Task: estimate the HSEsol result for ordered Rb₀.₅K₀.₅AgTe [P4mm].
Answer: theoretical lowest direct bandgap 1.52 eV, D_calc 5.35 g/cm^3 and signed distance to the hull of all other phases (positive above) 28 meV atom⁻¹

Task: estimate the HSE06 result for NaSr2LaTe4 [Cmmm].
Answer: theoretical lowest direct bandgap 1.45 eV

Q: What does HSEsol give for KLuI₄ [P2/c]?
A: The theoretical lowest direct bandgap is 4.43 eV and the D_calc is 4.46 g/cm^3.

Q: What does HSE06 give for LuO(IO₃) [P2₁]?
A: The theoretical lowest direct bandgap is 4.21 eV, the D_calc is 7.00 g/cm^3 and the signed distance to the hull of all other phases (positive above) is 36 meV atom⁻¹.

Q: What does HSEsol give for ordered MgTe₀.₂₅Se₀.₇₅ [I-42m]?
A: The theoretical lowest direct bandgap is 3.21 eV, the D_calc is 3.48 g/cm^3 and the signed distance to the hull of all other phases (positive above) is 34 meV atom⁻¹.

Q: What does PBE give for CaNb₂O₄ [Pnnm]?
A: The theoretical lowest direct bandgap is 1.22 eV.

Q: What does HSE06 give for WOsSn [F-43m]?
A: The theoretical lowest direct bandgap is 1.34 eV.

Q: What does r²SCAN give for Li2MnF4 [Cmmm]?
A: The theoretical lowest direct bandgap is 3.45 eV.

Q: What does HSE06 give for CsAg₂P [I4₁/amd]?
A: The theoretical lowest direct bandgap is 2.00 eV, the D_calc is 4.58 g/cm^3 and the signed distance to the hull of all other phases (positive above) is 43 meV atom⁻¹.

Q: What does r2SCAN+U give for FeTiSbO6 [R3]?
A: The theoretical lowest direct bandgap is 2.58 eV.

Task: estimate the HSEsol result for Li₄AgI₅ [I4/m].
Answer: theoretical lowest direct bandgap 3.92 eV, D_calc 4.86 g/cm^3 and signed distance to the hull of all other phases (positive above) 19 meV atom⁻¹

In the lab, NaSbSe2 (Fm-3m) shows a band gap of 1.3 eV (298 K, approximate).
Task: estimate the r²SCAN result for NaSbSe₂ [P-1].
Answer: theoretical lowest direct bandgap 1.28 eV

Experiment gives Mg2C3 (Pnnm) a density of 2.204 g/cm³ (X-ray).
Task: estimate the HSE06 result for Mg2C3 [Pnnm].
Answer: theoretical lowest direct bandgap 3.53 eV, D_calc 2.24 g/cm^3 and signed distance to the hull of all other phases (positive above) 162 meV atom⁻¹

In the lab, K2Cu2ThS4 (C2/m) shows an optical gap of 2.17 eV (at an unstated temperature, by optical spectroscopy).
Task: estimate the HSE06 result for K₂Cu₂ThS₄ [C2/m].
Answer: theoretical lowest direct bandgap 1.90 eV

Task: estimate the HSE06 result for PdBrCl [C2].
Answer: theoretical lowest direct bandgap 2.42 eV

Q: What does HSE06 give for Ruddlesden-Popper Ba2PbO4 [I4/mmm]?
A: The theoretical lowest direct bandgap is 3.11 eV.

Q: What does r2SCAN+rVV10 give for Gd2OS2 [P21/c]?
A: The theoretical lowest direct bandgap is 2.81 eV.

Q: What does HSE06 give for ZrI₃ [Cmcm]?
A: The theoretical lowest direct bandgap is 1.06 eV.

Measurements on PbCO3 (Pnma) find a band gap of 4.4 eV.
Q: What does HSE06 give for cerussite (PbCO₃)?
A: The theoretical lowest direct bandgap is 4.72 eV.

Task: estimate the HSE06 result for LuAlF₆ [Imma].
Answer: theoretical lowest direct bandgap 9.66 eV

Q: What does HSE06 give for CsAuS₂ [P4/mbm]?
A: The theoretical lowest direct bandgap is 2.53 eV, the D_calc is 5.45 g/cm^3 and the signed distance to the hull of all other phases (positive above) is 56 meV atom⁻¹.

Q: What does HSE06 give for Rb2CuF5 [P4/mmm]?
A: The theoretical lowest direct bandgap is 3.58 eV and the D_calc is 3.61 g/cm^3.

Q: What does HSE06 give for Na₂SrP₂ [I4/mmm]?
A: The theoretical lowest direct bandgap is 0.71 eV, the D_calc is 2.81 g/cm^3 and the signed distance to the hull of all other phases (positive above) is 81 meV atom⁻¹.

Q: What does HSE06 give for Rb₄K₂Xe₃Te₃ [I4/mmm]?
A: The theoretical lowest direct bandgap is 3.02 eV.

Task: estimate the HSE06 result for Ag2ThF6 [P-62m].
Answer: theoretical lowest direct bandgap 4.54 eV

Task: estimate the HSE06 result for K₂HfS₃ [P6₃/mcm].
Answer: theoretical lowest direct bandgap 2.15 eV

Q: What does r²SCAN give for CdSO₄ [I-4]?
A: The theoretical lowest direct bandgap is 4.81 eV.

Task: estimate the HSE06 result for TlCu3S2 [R-3m].
Answer: theoretical lowest direct bandgap 1.34 eV, D_calc 4.94 g/cm^3 and signed distance to the hull of all other phases (positive above) -15 meV atom⁻¹

Task: estimate the HSE06 result for CsHClF [Ima2].
Answer: theoretical lowest direct bandgap 6.49 eV

As measured, Li3PO4 (γ, Pnma) has a band gap of 8.0 eV (single crystal).
Q: What does HSE06 give for Li₃PO₄ [I-42m]?
A: The theoretical lowest direct bandgap is 8.59 eV.

Experiment gives In0.5Al0.5P (zincblende random alloy, F-43m) a smallest direct gap of 2.6 eV (film, low-temperature optical absorption).
Q: What does r2SCANh give for CuPt-ordered InAlP2 [R3m]?
A: The theoretical lowest direct bandgap is 2.63 eV, the D_calc is 3.69 g/cm^3 and the signed distance to the hull of all other phases (positive above) is 30 meV atom⁻¹.

In the lab, Bi2TeSe2 (alloy, R-3m) shows a band gap of 0.25 eV (ARPES at 10-80 K).
Q: What does HSE06 give for Bi2TeSe2 [R-3m]?
A: The theoretical lowest direct bandgap is 0.36 eV.